Calculations on Ru5CrSi4 (space group No. 123) with DFT-HSE06 (remark: not the ground state) yield a volume of 12 Å^3/atom.
Calculations on Zr5SSe9 (space group P3m1) (at 1.5 GPa) with PET-OMAD-S+D3(BJ) (machine-learned potential) yield a volume of 22 Å^3/atom.
With DFT-PBEsol, we obtain for ZrCu (space group No. 166) a volume of 17 Å^3/atom.
With DFT-HSE06, we obtain for Ni2GeSe4 (space group No. 227) a volume of 20 Å^3/atom.
Calculations on silicon disulfide (SiS2) (space group No. 182) with DFT (LDA) yield a volume of 27 Å^3/atom. In experiments on SiS2 (I-42d), the volume is 21.34 Å³/atom (diffraction).
Calculations on Ba3CaTi4O10 (space group I4/mmm) with DFT-r2SCAN yield a volume of 14 Å^3/atom.
Calculations on MnW2Ti (space group No. 129) (biaxial ε∥ = +2.4%, (001) plane) with SevenNet-l3i5 (machine-learned potential) yield a volume of 15 Å^3/atom.
Calculations on Al4In2N5As (space group No. 156) with PET-OMat-S (machine-learned potential) yield a volume of 14 Å^3/atom.
Calculations on zinc-blende iridium mononitride with DFT-PBEsol yield a volume of 12 Å^3/atom.
With r²SCAN+D3(BJ), we obtain for selenium (Se) (space group No. 166) (at a pressure of 8 GPa) a volume of 21 Å^3/atom. Experimentally, Se (P21/c) at ambient pressure has a volume of 30.28 Å³/atom (diffraction).
With DFT-r2SCAN, we obtain for PtSnS2Te2 (space group No. 44) (+2% [010] uniaxial strain) a volume of 27 Å^3/atom.
With DFT-PBEsol, we obtain for Sc3Se2S2 (space group No. 12) (+2% [010] uniaxial strain) a volume of 22 Å^3/atom.
Calculations on ZnAu2Ba2 (space group No. 12) (biaxial ε∥ = -0.8%, (001) plane) with PET-OMAD-S (machine-learned potential) yield a volume of 29 Å^3/atom.
With AM05, we obtain for PtLiRbF6 (space group No. 163) a volume of 17 Å^3/atom.
Calculations on MnNa2F6 (space group No. 162) (FM) with WC yield a volume of 13 Å^3/atom.
Calculations on SnTe (space group P63/mmc) with DFT-r2SCAN yield a volume of 33 Å^3/atom. Experimentally, SnTe (Fm-3m) has a volume of 31.55 Å³/atom (diffraction).
With GFN1-xTB (tight binding), we obtain for NiIr8 (space group No. 139) (biaxial ε∥ = +1%, (110) plane) a volume of 15 Å^3/atom.
Calculations on C13H10N4Te5 (space group No. 5) (biaxial ε∥ = -0.75%, (010) plane) with r²SCAN+D3(BJ) yield a volume of 15 Å^3/atom.
Calculations on C10Br8 (space group No. 14) with r²SCAN+D3(BJ) yield a volume of 21 Å^3/atom. When C10Br8 (Pbcn) is measured, the volume is 20.44 Å³/atom (100 K, diffraction).
With DFT-r2SCAN, we obtain for MgBaF2 (space group No. 166) a volume of 23 Å^3/atom.
With DFT-HSE06, we obtain for BaRu2SbP (space group I4mm) a volume of 22 Å^3/atom.
Calculations on GeSi7 (space group R-3m) with DFT-r2SCAN yield a volume of 20 Å^3/atom.
Calculations on Pd3Na2O4 (space group No. 71) with DFT-PBEsol yield a volume of 12 Å^3/atom.
With MACE-MPA-0 (machine-learned potential), we obtain for MgCa3Si6 (space group No. 6) (remark: doubtful: it relaxed to a cell whose proportions differ from the given one's by over 8%) a volume of 24 Å^3/atom.
With DFT-PBEsol, we obtain for Mg4CaSrO6 (space group No. 12) (biaxial ε∥ = +0.5%, (001) plane) a volume of 12 Å^3/atom.
Calculations on Al2Cu3Co3Ni2 (space group No. 6) with EAM (force field) yield a volume of 12 Å^3/atom.
With DFT-PBEsol, we obtain for Cu2CeLaSi2 (space group No. 164) a volume of 20 Å^3/atom.
Calculations on discandium carbide (Sc2C) (space group No. 164) (at a pressure of 4 GPa) with DFT-r2SCAN yield a volume of 17 Å^3/atom.
Calculations on MoGeO4 (space group P-421m) with DFT-PBEsol (remark: doubtful) yield a volume of 10 Å^3/atom.
Calculations on AlNiPt2Co2 (space group No. 12) (ferromagnetic alignment) with DFT-PBEsol yield a volume of 12 Å^3/atom.
With PET-OMat-S (machine-learned potential), we obtain for Cu2As2O7 (space group C2/m) (-0.8% uniaxial strain along [001]) a volume of 13 Å^3/atom. In the lab, unstrained Cu2As2O7 (C2/c) shows a volume of 12.40 Å³/atom (293 K, diffraction).
With DFT-r2SCAN, we obtain for GaAl5Mn2 (space group No. 55) (remark: not the ground state) a volume of 15 Å^3/atom.